{"compound": "Hg2Cd4SeTe5", "space_group": "P3m1", "method": "Stillinger-Weber (force field)", "bulk modulus B0 [GPa]": 44}
{"compound": "KF", "space_group": "Fm-3m", "system": "+2.4% biaxial (001) strain at constant perpendicular cell length", "method": "LDA", "remark": "without LO-TO splitting", "top zone-centre optical mode [cm^-1]": 218, "experiment": "unstrained KF (Fm-3m): highest zone-centre phonon 185.8 cm⁻¹"}
{"compound": "WSTe", "system": "sheet", "method": "HSE06", "calculated min. direct gap [eV]": 2.056}
{"compound": "VW3S5Se3", "space_group": "P3m1", "method": "r2SCAN", "remark": "doubtful: it includes the strain energy of another functional's geometry", "enthalpy of formation [eV per atom]": -0.83}
{"compound": "MoS3", "system": "sheet, +0.5% biaxial strain in its plane", "method": "HSE06", "calculated bandgap [eV]": 1.05}
{"compound": "FeAgC2O6", "space_group": "R-3", "system": "[0001] axis strained uniaxially by -3%", "method": "PBE", "remark": "not the ground state; without LO-TO splitting", "top zone-centre optical mode [cm^-1]": 1326}
{"compound": "Pb2Cd2PtAu", "space_group": "F222", "method": "PBE", "V/N [Å³/atom]": 23.4}
{"compound": "CdPbSSe", "space_group": "P4/mmm", "method": "PBEsol", "lowest q = 0 optical phonon frequency ν_opt (minus sign if imaginary) [cm^-1]": -55.33}
{"compound": "SiC", "space_group": "P3m1", "system": "[0001] axis strained uniaxially by +2%", "method": "HSE06@PBE", "calculated min. direct gap [eV]": 3.921, "experiment": "unstrained SiC (3C, F-43m): smallest direct gap 6.0 eV (298 K)"}
{"compound": "B6N5P", "space_group": "R3", "system": "biaxial ε∥ = -3.6%, (0001) plane", "method": "PBEsol", "effective mass of electrons [m_e]": 0.39}
{"compound": "ZrN", "space_group": "P63/mmc", "system": "+1.5% shear strain between [11-20] and [0001]", "method": "LDA", "near-Fermi-level density of states (DOS, window half-width ≈ 0.2 eV) [states/eV per atom]": 0.272, "total energy per atom referenced to zero strain [meV/atom]": 1.061, "σ_shear [GPa]": 2.002}
{"compound": "Mo2Se3Te", "space_group": "P3m1", "method": "rev-vdW-DF2", "lattice parameter along the a axis [Å]": 3.360, "unit-cell parameter c [Å]": 13.27, "density [g/cm³]": 7.122, "mean distance to the closest neighbouring atom [Å]": 2.575}